DFT results

CsKAs2O4 (C2) was studied in TASK (remark: doubtful), where its hole mass (harmonic mean over directions) equals 3.086 m_e.
Na$_2$LiInI$_4$ (I4/mmm) was studied in MN15-L, where its hole mass (harmonic mean over directions) equals 0.276 m_e.
Within DD-r2SCANH, In$_2$O$_3$ (R-3) (+0.75% shear deformation between [11-20] and [1-100]) is found to have a calculated smallest direct gap of 3.709 eV. Experimentally, unstrained In2O3 (Ia-3) has a band gap of 2.95 eV (ceramic, diffuse reflectance).
Ag$_3$Ga (Pm-3m) was studied in PET-OMAD-S (machine-learned potential), where its formation energy equals 0.0 eV/atom.
ScZrV$_2$P$_2$ (I4mm) was studied in r2SCAN+SOC, where its volume equals 15 Å³/atom.
Within PBEsol, B2 ScAl (Pm-3m) is found to have a bulk modulus of 82 GPa.
Within HSE06, MoPt2 (Immm) (-1% uniaxial strain along [100]) is found to have a density of states within about 0.2 eV of the Fermi level of 0.480 states/eV per atom, a mean Fermi velocity of 6.609 10⁵ m/s, an energy relative to the unstrained cell of 1.938 meV/atom and a uniaxial stress, positive in tension of -4.333 GPa.
CaZrF$_6$ (Fm-3m) (with the lattice vectors of CaTiF$_6$) was studied in LDA, where its calculated smallest direct gap equals 7.536 eV.